Simulation summary

compound & space group & system & experiment & functional & result \\
\hline
rhombohedral Cd3 Te5 Zn2 & R3m & - & Zn0.40Cd0.60Te (alloy, F-43m): band gap = 1.84 eV (film, 4.5 K, exciton photoluminescence plus binding energy) & GGA-PBEsol & computed lowest direct band-gap energy E$_{dir}$ 0.680 eV \\
rhombohedral C3 Lu1 N6 Y1 & R3 & - & - & HSE & computed lowest direct band-gap energy E$_{dir}$ 4.965 eV; median of the optical transition energies 8.596 eV \\
delafossite CuInO$_2$ & R$\bar{3}$m & under +2.25% shear between [0001] and [11$\bar{2}$0] & - & B3PW91 & computed lowest direct band-gap energy E$_{dir}$ 2.904 eV \\
cubic Kr & Fm$\bar{3}$m & - & Kr (solid, Fm-3m): band gap = 11.7 eV (from Wannier series limit, n=2 and 3 lines, optical exciton series) & B3LYP & computed lowest direct band-gap energy E$_{dir}$ 8.814 eV \\